Simulation summary

[r²SCAN] AlRh2Pt3 (space group #65) (remark: without LO-TO splitting): top optical phonon = 296 cm⁻¹
[PET-OMat-S (machine-learned potential)] Ti2NbPt3 (space group Amm2) (remark: without LO-TO splitting): top optical phonon = 285 cm⁻¹
[HSE] PbHgLu (space group #194) (remark: without LO-TO splitting): top optical phonon = 122 cm⁻¹
[EAM (force field)] CuZr (space group Pm-3m) (remark: without LO-TO splitting): top optical phonon = 218 cm⁻¹
[GGA-PBEsol] ScAlSi2 (space group P-3m1) (remark: without LO-TO splitting): top optical phonon = 423 cm⁻¹
[HSE] BiLa4As2Te (space group #10) (remark: without LO-TO splitting): top optical phonon = 163 cm⁻¹
[PET-OMat-S (machine-learned potential)] ZnV4C2As (space group #187) (remark: without LO-TO splitting): top optical phonon = 661 cm⁻¹
[PET-MAD-S 1.6 (machine-learned potential)] Zr2Se3 (space group R-3) (remark: without LO-TO splitting): top optical phonon = 250 cm⁻¹
[PET-OMat-S (machine-learned potential)] Hf6Sn2As (space group P-62m) (remark: without LO-TO splitting): top optical phonon = 262 cm⁻¹
[SevenNet-0 (machine-learned potential)] AgCuSi4As6 (space group #8) (remark: without LO-TO splitting): top optical phonon = 340 cm⁻¹
[PET-OMat-S (machine-learned potential)] ScTiMn4 (space group P4/mmm) (remark: without LO-TO splitting): top optical phonon = 295 cm⁻¹
[rVV10] Pt2ZrSe3Te3 (space group #156) (remark: without LO-TO splitting): top optical phonon = 220 cm⁻¹
[MACE-MPA-0 (machine-learned potential)] TiMo2HfO8 (space group #10) (remark: without LO-TO splitting): top optical phonon = 698 cm⁻¹
[SevenNet-l3i5+D3(BJ) (machine-learned potential)] C18H15IF3NO (space group #1) (remark: without LO-TO splitting): top optical phonon = 3307 cm⁻¹
[PET-OMAD-S (machine-learned potential)] Zr5TiN5 (space group #12) (remark: without LO-TO splitting): top optical phonon = 564 cm⁻¹
[r²SCAN] Cd2BaP2 (space group #164), (11-20) plane strained biaxially by +1.5% (remark: without LO-TO splitting): top optical phonon = 251 cm⁻¹ [experiment: unstrained Cd2BaP2 (P-3m1): highest zone-centre phonon 262 cm⁻¹ (powder, Raman)]
[MACE-MPA-0 (machine-learned potential)] RhPbNaH6 (space group #216) (remark: without LO-TO splitting): top optical phonon = 1760 cm⁻¹
[EAM (force field)] MgTiFe4 (space group F-43m) (remark: without LO-TO splitting): top optical phonon = 370 cm⁻¹
[GGA-PBEsol] AlPd7 (space group #2) (remark: without LO-TO splitting): top optical phonon = 245 cm⁻¹
[MACE-MPA-0 (machine-learned potential)] PbAg8 (space group #139) (remark: without LO-TO splitting): top optical phonon = 126 cm⁻¹
[PET-OMat-S (machine-learned potential)] IrRhBaSi2 (space group #119) (remark: without LO-TO splitting): top optical phonon = 364 cm⁻¹
[GGA-PBEsol] NiMo7 (space group #229) (remark: without LO-TO splitting): top optical phonon = 274 cm⁻¹
[GGA-PBEsol] Al2NiSr (space group #63) (remark: without LO-TO splitting): top optical phonon = 342 cm⁻¹
[MACE-MPA-0 (machine-learned potential)] Nb4TaN5 (space group #166) (remark: without LO-TO splitting): top optical phonon = 462 cm⁻¹
[MACE-MPA-0 (machine-learned potential)] LaCuNiGe2 (space group I-4m2) (remark: without LO-TO splitting): top optical phonon = 209 cm⁻¹
[r²SCAN] HfSn2S6, 2D sheet, same cell size and shape as Sn2PtS6 (remark: without LO-TO splitting): top optical phonon = 359 cm⁻¹
[LDA] Bi2PbSr (space group #123) (remark: without LO-TO splitting): top optical phonon = 127 cm⁻¹
[HSE] Y2ZnGeN4 (space group #121) (remark: without LO-TO splitting): top optical phonon = 699 cm⁻¹
[GGA-PBEsol] Sn2Ti3Zr3Si (space group #189) (remark: without LO-TO splitting): top optical phonon = 432 cm⁻¹
[PET-MAD-S 1.6 (machine-learned potential)] Y3AsS (space group #11) (remark: without LO-TO splitting): top optical phonon = 312 cm⁻¹
[PET-OMAD-S (machine-learned potential)] Mg5ZnSSe5 (space group R3) (remark: without LO-TO splitting): top optical phonon = 329 cm⁻¹
[SevenNet-l3i5 (machine-learned potential)] SnZrBa2O6 (space group #123) (remark: without LO-TO splitting): top optical phonon = 725 cm⁻¹